Calculated properties

## cubic barium lead oxide
GGA-PBEsol results
compression modulus: 113 GPa

## AlInN2 [#156]
r²SCAN results
compression modulus: 168 GPa

## InGaPAs [R3m]
GGA-PBE results
compression modulus: 59 GPa

## Cs2TaNbO6 [Pmm2]
SevenNet-l3i5 (machine-learned potential) results
compression modulus: 66 GPa

## P4TlY3Zn [#215]
r²SCAN results
compression modulus: 42 GPa

## CoFe2Ni2Pt3 [#47]
EAM (force field) results
compression modulus: 193 GPa

## Fe2Ni [#63]
SevenNet-l3i5 (machine-learned potential) results
compression modulus: 191 GPa
measured: Fe2Ni (alloy, Fm-3m): bulk modulus = 101.6 GPa (298 K, adiabatic)

## scandium(III) nitride [#225], on the lattice of TbN
PET-OMat-S (machine-learned potential) results
compression modulus: 58 GPa

## AlAs3Ga3Sb [#156]
GFN1-xTB (tight binding) results
compression modulus: 59 GPa

## ScGaO3 [R3c]
GGA-PBEsol results
compression modulus: 188 GPa

## LiSn2As2 [R-3m]
PET-MAD-S 1.6 (machine-learned potential) results
compression modulus: 39 GPa

## Cr2MnO6Ti [#146]
PET-OMat-S (machine-learned potential) results
compression modulus: 174 GPa

## CoCu2Ni [#156]
PET-OMat-S (machine-learned potential) results
compression modulus: 167 GPa

## Cd2Mg2Te5Zn [#160]
SevenNet-0 (machine-learned potential) results
compression modulus: 37 GPa

## Cu3Au-type InPt3
SevenNet-0 (machine-learned potential) results
compression modulus: 194 GPa

## Hg5S3Se2 [#160]
PET-MAD-S 1.6 (machine-learned potential) results
compression modulus: 50 GPa

## AlIn2N3 [#119]
MACE-MPA-0 (machine-learned potential) results
compression modulus: 137 GPa

## HgMg2SeTe2 [#119], on the lattice of HgCd2SeTe2
WC results
compression modulus: 42 GPa

## O4SbSc [#141]
GGA-PBEsol results
compression modulus: 149 GPa

## BiMgO6Sr2 [#225]
MACE-MPA-0 (machine-learned potential) results
compression modulus: 99 GPa

## Co6Pd [#164]
MEAM (force field) results
compression modulus: 212 GPa

## Be2HgSeTe2 [#44]
PET-MAD-S 1.6+D3(BJ) (machine-learned potential) results
compression modulus: 56 GPa

## AsGa3PSb [#8]
GGA-PBEsol results
compression modulus: 67 GPa

## As3Ga2In [#186]
GFN1-xTB (tight binding) results
compression modulus: 60 GPa

## Sc3InN4 [R-3m]
PET-OMat-S (machine-learned potential) results
compression modulus: 184 GPa

## HgLa2 [#194]
PET-OMAD-S (machine-learned potential) results
remark: doubtful: it relaxed to a cell whose proportions differ from the given one's by over 8%
compression modulus: 45 GPa

## platinum disulphide [#205]
PBE+D3(BJ) results
compression modulus: 148 GPa

## AsCd2I [#156]
AM05 results
compression modulus: 20 GPa

## FeMnNi5Pt [#71]
PET-OMat-S (machine-learned potential) results
compression modulus: 179 GPa

## Bi2Ni3Sn2 [#8]
SevenNet-0 (machine-learned potential) results
compression modulus: 84 GPa

## AsCdPSn [#160]
PET-OMat-S (machine-learned potential) results
compression modulus: 46 GPa

## Fe3Mn3N2Zr2 [#115]
MACE-MPA-0 (machine-learned potential) results
compression modulus: 147 GPa